Simulation summary

compound; symmetry; system; functional; remark; result; measured
PtPdCuSn; I-4m2; Ag substitutional on Pt (Ag_Pt), 1 in 8; r2SCAN; -; "a-axis lattice constant 4.081 angstrom; c 7.459 angstrom; ⟨d_NN⟩ (dopant site, 12-fold coordination) 2.822 angstrom; atomic volume change ΔΩ/Ω_0 0.698 %"; -
NbMoCo4; P-6m2; -; r2SCAN; -; "a-axis lattice constant 4.674 angstrom; c 7.649 angstrom"; -
Zr3In; I4/mmm; -; r2SCAN; -; "a-axis lattice constant 4.371 angstrom; c 9.439 angstrom"; -
UPb2TeO8; P2_1/c; -; HSE06; -; "a-axis lattice constant 5.799 angstrom; cell length b 7.836 angstrom; c 7.970 angstrom"; a = 5.742, b = 7.789, c = 7.928 Å (296 K, X-ray diffraction, on the paper's own axes)
Cu2Ga2Se3Te; C2; Hg substitutional on Ga (Hg_Ga), 25% Hg; r2SCAN; -; "a-axis lattice constant 12.88 angstrom; cell length b 5.731 angstrom; c 5.727 angstrom; ⟨d_NN⟩ (dopant site, 4-fold coordination) 2.672 angstrom; atomic volume change ΔΩ/Ω_0 2.661 %"; -
CaSn2O4; Imma; Na substitutional on Ca (Na_Ca), 12.5% Na; r2SCAN; -; "a-axis lattice constant 6.256 angstrom; cell length b 7.486 angstrom; c 9.107 angstrom; ⟨d_NN⟩ (dopant site, 6-fold coordination) 2.528 angstrom; atomic volume change ΔΩ/Ω_0 -1.065 %"; -
ScNi2Cu4; I4/mmm; Lu substitutional on Sc (Lu_Sc), 1 in 4; r2SCAN; -; "a-axis lattice constant 6.119 angstrom; c 4.731 angstrom; ⟨d_NN⟩ (dopant site, 20-fold coordination) 3.015 angstrom; atomic volume change ΔΩ/Ω_0 0.835 %"; -
Al6BP7; R3m; As substitutional on P (As_P) (site 4 of 7), 1 in 21; r2SCAN; -; "a-axis lattice constant 3.796 angstrom; c 65.50 angstrom; ⟨d_NN⟩ (dopant site, 4-fold coordination) 2.409 angstrom; atomic volume change ΔΩ/Ω_0 0.535 %"; -
InTe; Fm-3m; S substituting for Te, 1 in 16; r2SCAN; -; "a-axis lattice constant 6.199 angstrom; ⟨d_NN⟩ (dopant site, 6-fold coordination) 2.947 angstrom; atomic volume change ΔΩ/Ω_0 -1.516 %"; -
BaCu2Sb2; P4/nmm; -; r2SCAN; -; "a-axis lattice constant 4.687 angstrom; c 10.74 angstrom"; -
zinc-blende beryllium polonide; F-43m; -; HSE06; -; "a-axis lattice constant 5.839 angstrom; mass density 7.275 g/cm^3; average nearest-neighbor distance ⟨d_NN⟩ 2.528 angstrom; mean nearest-neighbour (NN) distance of beryllium for a coordination number of 4 2.528 angstrom"; a = 5.827 Å, density 7.3 g/cm³ (sphalerite)
HfTiN; P3m1; -; r2SCAN; -; "a-axis lattice constant 3.125 angstrom; c 4.965 angstrom; mass density 9.508 g/cm^3; average nearest-neighbor distance ⟨d_NN⟩ 2.160 angstrom; smallest interatomic separation 2.126 angstrom"; -
WC-type zirconium monotelluride; -; In substitutional on Zr (In_Zr), 1 in 18; r2SCAN; -; "a-axis lattice constant 3.815 angstrom; c 3.903 angstrom; ⟨d_NN⟩ (dopant site, 6-fold coordination) 3.035 angstrom; atomic volume change ΔΩ/Ω_0 1.386 %"; -
CuRh2Se4; I4_1/amd; -; r2SCAN; -; "a-axis lattice constant 7.285 angstrom; c 10.32 angstrom"; -
Ca2Co2SiN; Immm; -; r2SCAN; -; "a-axis lattice constant 3.738 angstrom; cell length b 6.013 angstrom; c 8.795 angstrom; mass density 4.034 g/cm^3; average nearest-neighbor distance ⟨d_NN⟩ 2.078 angstrom; mean nearest-neighbour (NN) distance of silicon for a coordination number of 4 2.256 angstrom"; -
ZrAu; P4/mmm; Ag substitutional on Au (Ag_Au), 1 in 16; r2SCAN; -; "a-axis lattice constant 3.075 angstrom; c 4.117 angstrom; ⟨d_NN⟩ (dopant site, 12-fold coordination) 3.030 angstrom; atomic volume change ΔΩ/Ω_0 0.099 %"; -
FeCo4Ni2; Cm; -; PBEsol; -; "a-axis lattice constant 4.243 angstrom; cell length b 2.451 angstrom; c 14.18 angstrom; mass density 9.260 g/cm^3; average nearest-neighbor distance ⟨d_NN⟩ 2.444 angstrom; mean nearest-neighbour (NN) distance of iron for a coordination number of 12 2.469 angstrom"; -
TlSnBr3; R3c; In substitutional on Tl (In_Tl), 1 in 6; PBEsol; -; "a-axis lattice constant 7.939 angstrom; c 19.86 angstrom; ⟨d_NN⟩ (dopant site, 6-fold coordination) 3.287 angstrom; atomic volume change ΔΩ/Ω_0 -0.088 %"; -
Ti2In5; P4/mbm; Pd substitutional on In (Pd_In) (site 2 of 2), 1 in 20; PBEsol; -; "a-axis lattice constant 9.899 angstrom; c 2.948 angstrom; ⟨d_NN⟩ (dopant site, 10-fold coordination) 2.940 angstrom; atomic volume change ΔΩ/Ω_0 -1.325 %"; -
Ba2CoPtO6; Fm-3m; Fe substitutional on Co (Fe_Co), 1 in 4; r2SCAN; not the ground state; "a-axis lattice constant 8.020 angstrom; ⟨d_NN⟩ (dopant site, 6-fold coordination) 2.009 angstrom; atomic volume change ΔΩ/Ω_0 0.392 %"; -
pyrochlore manganese pyroantimonate; -; F substitutional on O (F_O) (4-fold site), 1 in 28; r2SCAN; not the ground state; "a-axis lattice constant 10.21 angstrom; ⟨d_NN⟩ (dopant site, 4-fold coordination) 2.400 angstrom; atomic volume change ΔΩ/Ω_0 1.803 %"; -
zinc-blende cadmium selenide; -; Gd substitutional on Cd (Gd_Cd), 1 in 16; PBEsol; -; "a-axis lattice constant 6.125 angstrom; ⟨d_NN⟩ (dopant site, 4-fold coordination) 2.769 angstrom; atomic volume change ΔΩ/Ω_0 2.175 %"; -
Sc2TiO5; Cmc2_1; Mn substitutional on Sc (Mn_Sc) (site 1 of 2), 1 in 12; r2SCAN; -; "a-axis lattice constant 3.836 angstrom; cell length b 10.06 angstrom; c 10.28 angstrom; ⟨d_NN⟩ (dopant site, 6-fold coordination) 2.054 angstrom; atomic volume change ΔΩ/Ω_0 -0.662 %"; -
Ca2AsH; Cmcm; Sc substitutional on Ca (Sc_Ca) (12-fold site), 1 in 16; r2SCAN; -; "a-axis lattice constant 4.094 angstrom; cell length b 12.52 angstrom; c 6.481 angstrom; ⟨d_NN⟩ (dopant site, 2-fold coordination) 2.040 angstrom; atomic volume change ΔΩ/Ω_0 -1.592 %"; -